Computed values

[DFT-PBE] MoTiNH (R3m), (11-20) face, 4.4 Å film: density of states within about 0.2 eV of the Fermi energy = 0.594 states/eV per atom
[DFT (LDA)] ordered InTe0.25Se0.25S0.5 (Pm), sheet, 1 layer (remark: doubtful): EA = 4.4 eV
[DFT-PBE] RhCuAl4 (I422): lattice constant a = 6.042 Å, lattice parameter c = 5.059 Å
[WC] WMoSi4, (100) film, about 8 Å thick ({001} on the underlying tetragonal axes): density of states within about 0.2 eV of the Fermi energy = 0.555 states/eV per atom
[PET-MAD-S 1.6 (machine-learned potential)] Cd2PI (P3m1), (11-20) face, 4.3 Å film: surface energy = 0.2 J m-2
[HSE06@PBE] alpha-germanium selenide, sheet, 1 layer: calculated Eg = 1.6 eV; vs experiment: GeSe (Pnma): band gap = 1.26 eV (nanostructure, 4 layers, diffuse reflectance)
[hybrid DFT (HSE06)] platinum disulfide (P-3m1), sheet, 2 layers: EA = 4.6 eV
[PET-OMat-S (machine-learned potential)] ordered Sn0.5Ge0.5 (P63/mmc), (10-10) face, 10.1 Å film: surface energy = 0.3 J m-2
[DFT-PBEsol] zinc selenide, (110) face, 8.0 Å film: surface energy = 0.4 J m-2; vs experiment: surface energy = 0.6 J/m² ((110) face, fracture energy, fracture experiments)
[DFT (LDA)] Ga6SbBi5 (Pmm2), neutral Ga vacancy (site 2 of 4), 24-atom cell, from the pure elements (remark: doubtful: it includes the strain energy of another functional's geometry): energy of formation = 1.4 eV
[DFT-PBEsol] Zn6S4SeTe (P3m1), neutral V_Zn (site 3 of 6), 36-atom cell (remark: doubtful): calculated maximum gap around the Fermi energy = 0.813 eV
[DFT-PBE] Cu4SeTe3 (P-6m2), As substituting for Te (site 1 of 2), 1 in 12: density of states within about 0.4 eV of the Fermi energy = 0.471 states/eV per atom